parascandolaite (potassium magnesium fluoride)
functional: GGA-PBEsol
lowest zone-centre optic mode frequency (negative when imaginary): 143.2 cm^-1
average lattice thermal conductivity at room temperature: 6.012 W/m·K
direction-averaged lattice contribution to the thermal conductivity at room temperature with every element isotopically pure: 6.061 W/m·K
experiment: thermal conductivity 10 W/(m K) (295 K)

L10 titanium aluminide, (1,1) superlattice
functional: r2SCAN meta-GGA
mean density of states in a window of roughly ±0.4 eV centred on E$_{F}$: 0.791 states/eV per atom
orientationally averaged unscreened plasma frequency: 5.000 eV
free-carrier plasma energy in the ab plane: 5.189 eV
intraband plasma frequency ω$_{p}$ (E ∥ c): 4.599 eV
direction-averaged ρλ: 9.095 10⁻¹⁶ Ω m²
ρλ perpendicular to the c-axis: 8.481 10⁻¹⁶ Ω m²